We ran PBEsol+SOC on Ru<sub>2</sub>Ge [P6<sub>3</sub>/mmc] and found that its calculated band-gap energy is 0.00 eV.

When PbSiOSe<sub>2</sub> [P2<sub>1</sub>2<sub>1</sub>2<sub>1</sub>] is calculated with r²SCANh, the cell volume per atom is 25.0 A^3/atom.

When CdN<sub>3</sub> [P2<sub>1</sub>/c] (P = 8 GPa) is calculated with PBEsol+D3(BJ), the calculated E<sub>g</sub> (direct) is 0.693 eV.

Experimentally, AuCl3 (P21/c) at ambient pressure has a volume of 26.81 Å³/atom (diffraction). When gold(III) chloride [P2<sub>1</sub>/c] (P = 2 GPa) is calculated with r²SCAN+D3(BJ), the cell volume per atom is 23.3 A^3/atom.

We ran HSE on La<sub>12</sub>PdAuIn<sub>4</sub> [P-62m] (under biaxial strain of -1.5% in the (0001) plane) (remark: doubtful) and found that its E(ε) − E(0) is 2.430 meV per atom.

We ran rSCAN on MgZrHg [P4/nmm] and found that its formation energy from the elements is -0.19 eV atom⁻¹.

We ran HSE on TiNbGa<sub>2</sub>As<sub>2</sub> [P4mm] and found that its elastic modulus C<sub>33</sub> is 227.8 GPa, its elastic modulus C<sub>44</sub> is 37.91 GPa, its Poisson's ratio ν<sub>H</sub> in the Hill approximation is 0.288, its polycrystalline longitudinal sound velocity is 5.422 km s⁻¹, its S-wave velocity of the polycrystalline material is 2.958 km s⁻¹ and its Debye temperature (elastic) is 383.6 K.

When CdPb4SeTe4 [Imm2] is calculated with SG4, the S-wave velocity of the polycrystalline material is 1.696 km s⁻¹ and the Debye temperature (elastic) is 177.6 K.

We ran PBEsol+DMFT on Ni2MnGa [I4/mmm] (at 5 GPa) and found that its maximum dynamically screened moment of a d shell in the paramagnetic state is 3.280 Bohr magnetons and its maximum equal-time d-shell moment is 3.482 Bohr magnetons.

We ran OFR2 on CsCl-type cobalt monosilicide (under uniaxial strain of +1% in the [111] direction, other dimensions fixed) and found that its magnetic moment per atom is 0.36 Bohr magnetons per atom.

We ran r²SCAN on TaNbAsO7F [Amm2] and found that its cell volume per atom is 11.2 A^3/atom.

We ran r²SCAN+D3(BJ) on V2TiReS8 [Amm2] and found that its cell volume per atom is 17.6 A^3/atom.

When Mg2SnZnO4 [P2/m] is calculated with BLYP+D3, the directionally averaged hole effective mass (harmonic mean) is 0.888 mₑ.

We ran r²SCAN on Li<sub>3</sub>MgO [Pm-3m] and found that its cell volume per atom is 13.8 A^3/atom.

When manganese selenide [P-3m1] (under biaxial strain of -2% in the (0001) plane) is calculated with LDA (VWN), the largest on-site spin moment is 3.801 Bohr magnetons.

When TiCr<sub>5</sub>Ga<sub>2</sub> [P-4m2] (-1.5% axial strain in the [100] direction) is calculated with r²SCAN (remark: doubtful), the lattice parameter c is 4.652 Å, the avg. NN distance r<sub>NN</sub> is 2.340 Å and the shortest bond length from Ti to its first coordination sphere is 2.318 Å.

When MnNi<sub>2</sub>In<sub>3</sub> [P4/mmm] (P = 6 GPa) is calculated with HSE, the mean density of states in a window of roughly ±0.4 eV centred on E<sub>F</sub> is 0.293 states/eV per atom and the largest on-site spin moment is 4.268 Bohr magnetons.

When YNiLi [Pmma] (on the lattice of YNiCu) is calculated with HSE, the calculated band-gap energy is 0.00 eV.

We ran MACE-MPA-0 (machine-learned potential) on V3AlN [Cmcm] and found that its modulus of rigidity (Hill average) is 67.81 GPa, its VRH-averaged elastic modulus E is 183.3 GPa, its Poisson's ratio ν<sub>H</sub> in the Hill approximation is 0.351, its polycrystalline longitudinal sound velocity is 7.471 km s⁻¹, its S-wave velocity of the polycrystalline material is 3.576 km s⁻¹ and its Debye temperature (elastic) is 521.0 K.

We ran OFR2 on Sn<sub>7</sub>Ge<sub>4</sub>Si [P3m1] (remark: doubtful: it includes the strain energy of another functional's geometry) and found that its formation energy from the elements is 0.09 eV atom⁻¹.

When Ag3BiGa2Se6 [I-4] is calculated with PBEsol+D3(BJ), the calculated band-gap energy is 1.06 eV.

We ran r²SCAN on Hf<sub>2</sub>Ti<sub>2</sub>Al<sub>3</sub> [P6/mmm] and found that its cell volume per atom is 17.5 A^3/atom.

Measurements on unstrained FeSi2 (orthorhombic β, Cmce) find a band gap of 0.85 eV (298 K, direct). We ran DFT-LDA on γ-iron disilicide (under biaxial strain of +1.5% in the (111) plane) and found that its calculated band-gap energy is 0.00 eV.

When TiRh<sub>4</sub>Al<sub>5</sub> [P4/mmm] (under biaxial strain of -1.5% in the (001) plane) is calculated with SCAN, the mean density of states in a window of roughly ±0.2 eV centred on E<sub>F</sub> is 0.298 states/eV per atom.